Simulation summary

Within MACE-MPA-0 (machine-learned potential), La₃RuZn₂ (No. 123) (under biaxial strain of -2.4% in the (001) plane) is found to have a volume of 25 Å³ per atom. Within GFN1-xTB (tight binding), hexagonal gallium mononitride ([112̄0] axis strained uniaxially by +1.2%) is found to have a volume of 13 Å³ per atom. Experimentally, unstrained GaN (P63mc) has a volume of 11.52 Å³/atom (diffraction). Within DFT-PBEsol, CuAgGeS2Te (Cm) is found to have a volume of 22 Å³ per atom. ordered Mg₀.₇₅Zn₀.₂₅O (No. 12) (under biaxial strain of -1.5% in the (100) plane) was studied in DFT-r2SCAN, where its volume equals 9 Å³ per atom. Within TM, HgZn4Te5 (I-4m2) (at 4 GPa) (remark: doubtful: the cell isn't fully relaxed) is found to have a volume of 27 Å³ per atom. Nb₂VMn₃ (No. 123) (under biaxial strain of +2% in the (110) plane) was studied in SOGGA, where its volume equals 13 Å³ per atom. NaHf₂N₃ (No. 164) (under biaxial strain of -0.5% in the (0001) plane) was studied in PET-MAD-S 1.6 (machine-learned potential), where its volume equals 12 Å³ per atom. CdInAsS (R3m) was studied in DFT-PBEsol, where its volume equals 27 Å³ per atom.